First-principles data

Compound	Symmetry	Case	Theory	Remark	Result	measured
AlB2-type MgB₂	-	-	LAK	without LO-TO splitting	top zone-centre optical mode 720 1/cm	-
L21 Co₂TiSi	-	-	BEEF-vdW	-	spin contribution to the Co magnetic moment 1.06 μB; spin contribution to the Ti magnetic moment 0.04 μB	-
cadmoindite (CdIn₂S₄)	-	-	BLYP	-	cell volume per atom 25.3 Å³ per atom	volume 22.48 Å³/atom (diffraction)
orthorhombic I	Cmce	-	GGA-PBE	it relaxed far from the starting structure; of the electrons alone, at long wavelengths	optical refractive index 3.14; birefringence 2.73	refractive index 3.34 (at 1800 nm)
tetragonal Na3PS4	P-421c	-	r2SCAN+D4	the highest polar mode's	TO phonon frequency at Γ 562 1/cm	-
La₃CuGeSe₇	P6₃	-	r2SCAN+rVV10	-	enthalpy of formation -1.65 eV/atom	-
Ti₂CS	P6₃/mmc	-	revPBE	-	cell volume per atom 12.7 Å³ per atom	volume 12.49 Å³/atom (diffraction)
chalcopyrite ZnGeP₂	-	-	optB88-vdW	-	G_iso 48.6 GPa; Young's modulus of a randomly oriented polycrystal 120 GPa; isotropic Poisson's ratio 0.232; C11 119 GPa; C12 51.0 GPa; C13 52.5 GPa	-
cubic perovskite KMgF₃	-	-	optB86b-vdW	without LO-TO splitting	top zone-centre optical mode 463 1/cm	highest zone-centre phonon 456.7 cm⁻¹ (single crystal, infrared reflectivity at room temperature)
Lu₅Sn₃	P6₃/mcm	-	r²SCAN	-	cell volume per atom 26.1 Å³ per atom	-
alpha-Bi₂Mo₃O₁₂	-	on the r2SCAN structure	G0W0 from HSE06	-	theoretical minimum direct band gap 4.48 eV	band gap 2.88 eV
delafossite CuFeO₂	-	-	rVV10	without LO-TO splitting	top zone-centre optical mode 648 1/cm	highest zone-centre phonon 692 cm⁻¹ (delafossite 3R rhombohedral, single crystal, 300 K, polarized micro-Raman)